At the DFT-PBEsol level, GaSc<sub>2</sub>PO<sub>7</sub> (space group Cm) shows an electron effective mass of 2.62 m₀. At the TPSS level, a two-dimensional structure of ordered Hf<sub>0.8</sub>Zr<sub>0.2</sub>S<sub>2</sub> shows an electron affinity (EA) of 5.17 eV. At the PET-MAD-S 1.6 (machine-learned potential) level, a neutral niobium monovacancy (8-fold site) in gamma-Nb<sub>5</sub>Si<sub>3</sub> (Si-rich environment, 32 atoms per supercell) shows a formation energy E<sub>f</sub> of 0.99 eV. At the DFT-PBEsol level, a neutral indium monovacancy (next to 1 As and 3 Sb) in In<sub>3</sub>AsSb<sub>2</sub> (space group P3m1) (supercell size: 24 atoms, reference: pure elements) shows a formation energy E<sub>f</sub> of 2.29 eV. At the DFT-PBEsol level, TiVCo2Si2 (space group Pmn21) (remark: doubtful: it includes the strain energy of another functional's geometry) shows an enthalpy of formation of -0.76 eV per atom. At the DFT (r2SCAN) level, chalcopyrite GaLiTe<sub>2</sub> shows a length of lattice vector a of 6.376 angstrom and a unit-cell edge length c of 11.82 angstrom. Measurements on GaLiTe2 (I-42d) find a = 6.338, c = 11.701 Å (chalcopyrite, 300 K, powder XRD). At the DFT (LDA) level, AgMg(11-20) surface (space group R-3m) (8.9 Å thick film) shows a ⟨d<sub>NN</sub>⟩ of 2.759 angstrom, a film thickness t from the outermost nuclear positions of 7.691 angstrom and a minimum interatomic distance of 2.664 angstrom. At the PBE0@PBE level, layered α-AlLiO<sub>2</sub>(11-20) surface (9.8 Å thick film) shows a computed VBM–CBM gap of 5.91 eV. According to DFT-PBEsol, Tl<sub>3</sub>Th(111) surface (space group Pm-3m) (8.2 Å thick film) has a computed VBM–CBM gap of 0.00 eV. When bulk Tl3Th (Pm-3m) is measured, the band gap is 0 eV (a metal, no gap). According to SevenNet-l3i5 (machine-learned potential), ordered W<sub>0.8</sub>Mo<sub>0.2</sub>(010) surface (space group Fmmm) (8.9 Å thick film) has a surface energy of 3.07 J/m². According to DFT (LDA), a sheet of TaS2 has a vacuum work function of 6.19 eV. At the DFT-PBE level, HfTiCN(11-20) surface (space group R3m) (4.7 Å thick film) shows a vacuum work function of 3.49 eV. At the DFT-PBE level, Cu<sub>2</sub>Ni(100) surface (space group C2/m) (3.8 Å thick film) shows a ⟨d<sub>NN</sub>⟩ of 2.414 angstrom, a film thickness t from the outermost nuclear positions of 2.172 angstrom and a minimum interatomic distance of 2.271 angstrom. At the DFT-PBE level, the (100) surface of Ti2Mo3 (space group C2/m) (6.3 Å film) shows a DOS within ~0.2 eV of E<sub>F</sub> of 1.279 states/eV per atom. According to DFT-PBEsol, ordered Hf<sub>0.5</sub>Zr<sub>0.5</sub>Ge<sub>0.5</sub>Si<sub>1.5</sub>N<sub>4</sub> (space group Pm) has an average volume per atom of 12.4 Å3/atom. According to DFT (LDA), Sn<sub>3</sub>Cu<sub>2</sub>Au (space group C2/m) has an average volume per atom of 19.3 Å3/atom.